First-principles data

GW (G0W0 from r²SCAN) gives wolframite-type magnesium tungsten oxide (biaxially strained by +0.5% in the (001) plane) a computed smallest direct gap of 5.440 eV. In the lab, MgWO4 (P2/c) shows an optical gap of 4.17 eV (at an unstated temperature, by ultraviolet–visible spectroscopy, on a sample made by solid-state reaction).